{"compound": "PdCoSi2", "space_group": "P2_1, #4", "method": "PET-OMat-S (machine-learned potential)", "average volume per atom [Å³ per atom]": 12.6}
{"compound": "Sr2CeWS6", "space_group": "P4/mmm", "method": "PBEsol", "average volume per atom [Å³ per atom]": 24.4}
{"compound": "Ga2PAs", "space_group": "F-43m, #216", "method": "PBE", "average volume per atom [Å³ per atom]": 22.4}
{"compound": "Mg3As2", "space_group": "Pn-3m, #224", "method": "PBE", "average volume per atom [Å³ per atom]": 24.0, "experiment": "volume 22.70 Å³/atom (diffraction)"}
{"compound": "Ti2LaNaO6", "space_group": "I-42m, #121", "method": "PBE", "average volume per atom [Å³ per atom]": 11.8}
{"compound": "InV2C", "space_group": "P6_3/mmc, #194", "method": "PBE", "average volume per atom [Å³ per atom]": 13.5}
{"compound": "InAlP2", "space_group": "P-4m2", "method": "MS2", "average volume per atom [Å³ per atom]": 22.9}
{"compound": "V3Sb2", "space_group": "R-3m, #166", "system": "-2% biaxial strain in the (0001) plane", "method": "PBE", "average volume per atom [Å³ per atom]": 17.5}
{"compound": "WMoO6", "space_group": "Fm-3m", "system": "-0.5% uniaxial strain along [111]", "method": "PET-OMat-S (machine-learned potential)", "average volume per atom [Å³ per atom]": 14.1}
{"compound": "SnSi3O8", "space_group": "C2/m", "method": "PET-OMat-S (machine-learned potential)", "average volume per atom [Å³ per atom]": 9.1}
{"compound": "SnO2", "space_group": "P4_2/nmc, #137", "method": "PBE", "average volume per atom [Å³ per atom]": 12.0, "experiment": "SnO2 (P42/mnm): volume 11.92 Å³/atom (diffraction)"}
{"compound": "GaIn2Sc2N5", "space_group": "R3m, #160", "method": "PET-OMat-S (machine-learned potential)", "average volume per atom [Å³ per atom]": 11.8}